Computed values

When Zn₂SO₄ (P2/c) (under biaxial strain of -0.75% in the (001) plane) is calculated with LDA, the volume is 13 Å³/atom.

When Mn₂FeNi₉ (P4/mmm) is calculated with PBE, the net magnetic moment is 1.3 μB/atom.

We ran RPBE on a 2D slab of GaS (-1.2% in-plane biaxial strain) and found that its electron affinity is 3.9 eV.

When FeCl2 (C2/m) (+1.5% biaxial strain in the (001) plane) is calculated with PBEsol (remark: not the ground state), the net magnetic moment is 0.0 μB/atom. In the lab, unstrained FeCl2 (R-3m) shows a saturation moment per atom of 1.467 μB (single crystal, in a saturating field, 4.2 K, saturation magnetisation above the metamagnetic transition).

We ran PBE+rVV10L on ordered MoSe₀.₅Te₁.₅ (P3m1) and found that its calculated band gap is 0.5 eV.

When ordered InSe₀.₆₂₅S₀.₃₇₅ (P3m1) is calculated with PBE+D3(BJ) (remark: doubtful), the density is 5.201 g/cm³.

When TiMoCSn (Pmm2) is calculated with PBE, the volume is 18 Å³/atom.

We ran PET-MAD-S 1.6 (machine-learned potential) on HfMoN₂ (P6̄m2) (under biaxial strain of -1% in the (0001) plane) (remark: without LO-TO splitting) and found that its highest zone-center phonon frequency is 666 cm-1.

When zincblende SiC (under biaxial strain of -0.5% in the (001) plane) is calculated with HSE06@PBE, the calculated band gap is 2.2 eV. Experiment gives unstrained SiC (β (cubic, diamond-type), F-43m) a band gap of 2.2 eV.

When Ho3NiAl10 (Pmmm) is calculated with PBE, the volume is 20 Å³/atom.

We ran vdW-DF-cx on WTi₃O₈ (P2/m) and found that its volume is 11 Å³/atom.

We ran PBE on BaGaSnH (P3m1) (constrained to the SrGaSnH lattice) and found that its lowest optical phonon at the zone centre (negative if imaginary) is 101.9 cm⁻¹.